vdW-DF2 gives SrAgIn [P-62m] a DOS near E$_F$ (about ±0.2 eV) of 0.648 states/eV per atom.

DFT-r2SCAN predicts that corundum-type In$_2$O$_3$ [R-3c, #167] (uniaxial strain ε = -4.5% along [1-100]) has a computed minimum direct band gap of 1.738 eV. When unstrained In2O3 (Ia-3) is measured, the band gap is 2.61 eV.

DFT-PBEsol gives TaWIrCo5 [Amm2] (remark: without LO-TO splitting) a highest optical phonon frequency at Γ of 296 cm^-1.

DFT-r2SCAN predicts that triclinic CuFeBr$_2$I$_2$ [P1, #1] (biaxial ε$_∥$ = +1%, (010) plane) has a mean atomic volume of 34.1 Å^3/atom.

HSEsol predicts that monoclinic SnAsO$_4$F [C2/m, #12] has a computed energy gap of 4.17 eV.

MS2 gives trigonal SrMn$_2$Te$_3$ [P-3m1, #164] (remark: not the ground state) a maximum site-projected spin moment of 4.338 μ_B.

CAM-B3LYP predicts that Y3CuSnSe7 [P63] (on the lattice of La3CuSnSe7) has a computed energy gap of 4.91 eV.

PET-OMat-S (machine-learned potential) predicts that MnRh4CuGa2 [P4/mmm] has a bulk elastic modulus of 188 GPa.

HSE06+D3 predicts that C6H2Cl2O4 [P21/c] (-2% biaxial strain in the (001) plane) has a mean atomic volume of 12.5 Å^3/atom. Experiment gives unstrained C6H2Cl2O4 (P21/c) a volume of 12.31 Å³/atom (100 K, diffraction).

PET-OMat-S (machine-learned potential) gives tetragonal AlTi$_2$BiO$_6$ [I4mm, #107] a bulk elastic modulus of 102 GPa.

DFT-HSE06 predicts that orthorhombic ordered In$_{0.5}$Al$_{0.5}$P$_{0.25}$As$_{0.75}$ [Cmm2, #35] ((001) plane strained biaxially by +3%, remaining dimensions unchanged) has a computed minimum direct band gap of 1.325 eV, a strain energy of 20.49 meV atom⁻¹ and an average in-plane stress (tensile positive) of 4.163 GPa.

DFT-r2SCAN gives orthorhombic Mn$_3$Pt$_4$Ni$_4$ [Immm, #71] (remark: not the ground state) a net magnetization of 1.37 Bohr magnetons per atom.

DFT (LDA) predicts that tetragonal MgY$_2$Se$_4$ [I-4, #82] has a heat of formation of -1.40 eV/atom.

PET-OMat-S (machine-learned potential) gives tetragonal CdHfN$_2$ [I4$_1$/amd, #141] a polycrystalline shear modulus in the Voigt-Reuss-Hill approximation of 82.96 GPa, a Young's modulus (Voigt–Reuss–Hill average) of 214.2 GPa, an elastic stiffness c11 of 311.9 GPa, an elastic stiffness c12 of 163.8 GPa, an elastic stiffness c13 of 119.5 GPa and an elastic stiffness c33 of 185.7 GPa.

vdW-DF-C09 predicts that monoclinic In$_3$BN$_3$P [Cm, #8] has a computed energy gap of 0.00 eV.

rVV10 predicts that monoclinic Ge$_2$SbTe$_2$Se [Pm, #6] has a computed energy gap of 0.00 eV.

DFT (LDA) predicts that SnGe5Te6 [P2/m] (remark: doubtful: it includes the strain energy of another functional's geometry) has a heat of formation of -0.11 eV/atom.

DFT-r2SCAN gives trigonal GeSi$_{10}$C$_5$ [P3m1, #156] (at p = 4 GPa) a DOS near E$_F$ (about ±0.4 eV) of 0.233 states/eV per atom.

DFT-r2SCAN predicts that monoclinic ordered Ba$_{0.5}$Sr$_{1.5}$ScO$_3$ [C2, #5] has a DOS near E$_F$ (about ±0.4 eV) of 0.235 states/eV per atom.

SevenNet-0 (machine-learned potential) gives tetragonal Ta$_7$Mo [P4/mmm, #123] a mean atomic volume of 17.9 Å^3/atom.

DFT-r2SCAN gives WSbS5 [C2/c] a mean distance d$_{avg}$ of the 4 nearest atoms from the Sb site of 2.421 Å.

DFT (LDA) predicts that gamma-PdCl$_2$ [P2$_1$/c, #14] has a mean atomic volume of 19.6 Å^3/atom. When PdCl2 (Pnnm) is measured, the volume is 23.33 Å³/atom (diffraction).

DFT-PBEsol gives half-Heusler HfPtPb [F-43m, #216] a lowest optical-branch frequency at the BZ center (negative for an imaginary mode) of 131.2 cm^-1 and a Δn (n$_e$ − n$_o$) of 0.000.

DFT-PBEsol predicts that FrCsPtH2 [P4/mmm] has a computed energy gap of 1.25 eV.

SevenNet-0 (machine-learned potential) predicts that MnP-type PdGe (biaxial ε$_∥$ = -2.4%, (001) plane) has a strain energy of 4.569 meV atom⁻¹ and an average in-plane stress (tensile positive) of -1.845 GPa.

MS2 predicts that cubic ZrIn$_6$ [Fm-3m, #225] has a DOS near E$_F$ (about ±0.2 eV) of 0.518 states/eV per atom.

DFT-r2SCAN predicts that tetragonal ordered SrZr$_{0.5}$Ti$_{0.5}$N$_2$ [P4mm, #99] has a mean atomic volume of 15.8 Å^3/atom.

HISS gives hexagonal CoPtFe$_6$ [P-6m2, #187] (remark: not the ground state) a mean atomic volume of 13.9 Å^3/atom.

DFT-PBEsol predicts that monoclinic Fe$_3$CoPt$_2$ [P2/m, #10] ((010) plane strained biaxially by -3.6%, remaining dimensions unchanged) has an avg. NN distance r$_{NN}$ of 2.404 Å, a minimum first-shell coordination distance d$_{min}$ of Pt of 2.521 Å and a maximum distance from Pt to its first-shell neighbors of 2.910 Å.

DFT-HSE06 gives orthorhombic LuScSi$_2$ [Amm2, #38] (remark: without LO-TO splitting) a highest optical phonon frequency at Γ of 385 cm^-1.

PBEsol+DMFT predicts that Ni5Ag3 [Fmmm] (-3.6% uniaxial strain along [100], other dimensions held) has a max. long-lived d moment (PM state) of 0.420 μ_B, a maximum equal-time d-shell moment of 1.018 μ_B and a mass enhancement m*/m of 2.829.

DFT-r2SCAN predicts that orthorhombic Pb$_2$SnHf$_3$O$_9$ [Cmmm, #65] (remark: doubtful: two programs disagree under PBEsol) has a median optical transition energy E$_{med}$ of 6.342 eV.